DFT results

r2SCAN+rVV10 run on K₄ZnBi₂ (C222₁, #20) finished: total magnetic moment per atom = 0.00 μB/atom
r2SCAN run on BiPdSe (P2₁3, #198) finished: volume = 22.9 Å3/atom
r2SCAN run on LaHgPb (P6₃/mmc, #194) finished: volume = 29.8 Å3/atom
r2SCAN+U run on inverse spinel NiAl₂O₄ (Imma, #74) finished: calculated smallest direct gap = 2.99 eV
r2SCAN run on Sc₅Bi₄Se (C2/m, #12) finished: calculated density = 7.35 g/cm^3, ΔE vs. competing phases = 34 meV atom⁻¹, cohesive energy = 4.19 eV atom⁻¹, density of states at the Fermi energy = 0.30 per eV per atom
r2SCAN run on Zr₄TlC₃ (R3̄m, #166) finished: enthalpy of formation = -0.89 eV atom⁻¹
r2SCAN run on TmCr₄Al₈ (I4/mmm, #139) finished: calculated density = 4.72 g/cm^3, ΔE vs. competing phases = 2 meV atom⁻¹, density of states at the Fermi energy = 0.29 per eV per atom
r2SCAN run on Ti3IrO (Cmcm), (130) surface finished: work function = 4.05 eV
r2SCAN run on MgCr₂O₄ (Fd3̄m, #227) finished: largest local moment = 2.41 Bohr magnetons, J_s = 0.00 T, FM stabilisation energy against the most favourable competing order = -38 meV per magnetic atom [experiment: ordered moment 2.2 μB (spinel, for Cr)]
r2SCAN run on CaAl2Si2-type BaCd₂As₂(101̄1) surface (P3̄m1, #164) finished: ionization potential (IP) = 3.80 eV
r2SCAN run on Co2HfAl (Fm-3m) finished: G-modulus = 109 GPa, E = 267 GPa
r2SCAN, with independent particles run on NaAg2In5 (Immm) finished: thin-film extinction coefficient (k) at λ = 365 nm = 3.16, film refractive index at 365 nm = 1.07
HSE06 run on bixbyite La₂O₃ finished: calculated energy band gap = 4.92 eV [experiment: La2O3 (C-form, Ia-3): optical gap 5.6 eV (film, onset of strong absorption, UV absorption edge)]
r2SCAN+rVV10 run on Nb2PdTe6 (C2/m) finished: total magnetic moment per atom = 0.00 μB/atom
HSE06 with spin-orbit coupling where it matters, at 300 K run on chalcopyrite CdSnAs2 (I-42d) finished: hole density-of-states effective mass (HSE06) = 0.29 m0
r2SCAN's bands fitted to HSE06's (with spin-orbit coupling) run on Cu2GaAlO4 (P-3m1), temperature: 300, bands: hse06, carriers: holes, doping: 19 finished: energy gap E_g of the band structure used, at the HSE06+SOC level = 2.86 eV
r2SCAN run on BaHg₂O₃(110) surface (Immm, #71) finished: surface energy γ = 0.08 J/m2
Meep, on r2SCAN run on GeSb₃Se₆ (R3, #146) finished: WGP extinction ratio at 248 nm = 22.3 dB, wire-grid transmission for the passed polarisation at 248 nm = 47 %
r2SCAN+rVV10 run on Ba₃Pt₄Bi₄ (Imm2, #44) finished: total magnetic moment per atom = 0.00 μB/atom
r2SCAN run on Zr₃Cu₄Si₄ (Immm, #71) finished: phonon-limited resistivity along the most conductive direction at 300 K = 35.33 μΩ·cm
r2SCAN run on GaTi₈N₄ (I4/m, #87) finished: volume = 12.5 Å3/atom
Boltzmann equation in r2SCAN+U, with Ba's mass set to 300 run on Ba₂CrNbO₆ (P6₃/mmc, #194), temperature: 300, mass of: Ba, mass: 300.0 (remark: without scattering by spins) finished: r2SCAN+U phonon thermal conductivity in the b direction at 300 K from the Boltzmann transport equation with one element's atomic mass changed = 4.83 W/(m·K), lattice thermal conductivity along the c axis at 300 K (BTE, r2SCAN+U, one element's mass altered) = 4.67 W/(m·K)
r2SCAN run on MnRuP (Pnma) finished: enthalpy of formation = -0.67 eV atom⁻¹
r2SCAN run on SrMgAl (Imma, #74) finished: incompressibility = 37 GPa